We ran DFT (PBEsol) on HfPtSi₂ [Pmc2₁] and found that its density of states within about 0.2 eV of the Fermi level is 0.488 states/eV per atom.

In the lab, Si3N4 (P63/m) shows a static permittivity of 7.9 (ceramic, hot-pressed, at 10 GHz). When beta-silicon nitride is calculated with DFT (PBEsol), the static dielectric constant is 8.

When ordered W₀.₅Mo₀.₅Se₂ [P-6m2] (+2.4% biaxial strain in the (0001) plane, other dimensions held) is calculated with PBE+D3(BJ), the hole mass (harmonic mean over directions) is 0.791 m_e, the energy relative to the unstrained cell is 15.31 meV/atom and the mean in-plane stress, positive in tension is 5.041 GPa.

When LaCuNCl [R3m] (at 1.5 GPa) is calculated with PBE+D3, the volume is 23 Å³ per atom.

We ran PET-MAD-S 1.6 (machine-learned potential) on ordered Si₀.₅Ge₀.₅ [R-3m] (-1% biaxial strain in the (0001) plane) and found that its energy relative to the unstrained cell is 2.428 meV/atom and its mean in-plane stress, positive in tension is -1.849 GPa.

Experiment gives unstrained Se (trigonal, P3121) a hole mass of 1.4 m_e (density-of-states). When trigonal selenium [P3₁21] (+3% biaxial strain in the (0001) plane) is calculated with DFT-LDA (remark: doubtful: it relaxed to a cell whose proportions differ from the given one's by over 8%), the hole mass (harmonic mean over directions) is 0.218 m_e, the energy relative to the unstrained cell is 4.917 meV/atom and the mean in-plane stress, positive in tension is 1.083 GPa.

In experiments on BiVO4 (phase not stated), the refractive index is 2.45 (single crystal, at 670 nm, mean refractive index). When tetragonal zircon BiVO4 [I41/amd] is calculated with DFT (PBE), the lowest optical phonon at the zone centre (negative if imaginary) is 63.07 cm⁻¹, the mean electronic relative permittivity is 5.673, the long-wavelength refractive index (mean over directions) is 2.382 and the birefringence (extraordinary less ordinary index) is 0.358.

Measurements on unstrained MoB2 (P6/mmm) find a volume of 8.14 Å³/atom (diffraction). When MoB₂ (molybdenum diboride) [P6₃/mmc] (+1.5% biaxial strain in the (11-20) plane) is calculated with DFT (PBEsol), the volume is 10 Å³ per atom.

When Ru₂Nb₃N₅ [R-3m] (at 12 GPa) is calculated with PET-OMat-S (machine-learned potential), the volume is 10 Å³ per atom.

When 1T-tin diselenide [P-3m1] (at 2 GPa) is calculated with PET-OMat-S+D3(BJ) (machine-learned potential), the lowest optical phonon at the zone centre (negative if imaginary) is 138.8 cm⁻¹.

When SnGeSeTe [Pmn21] is calculated with GW (G0W0@PBE), the calculated smallest direct gap is 0.744 eV.

We ran DFT (PBE) on PtPdNi₂Si₄ [Pm] and found that its lattice constant a is 5.418 Å, its lattice constant b is 3.475 Å, its lattice constant c is 5.883 Å, its density is 7.964 g/cm³, its mean distance to the nearest neighbour is 2.364 Å and its β of the conventional cell is 90.04 °.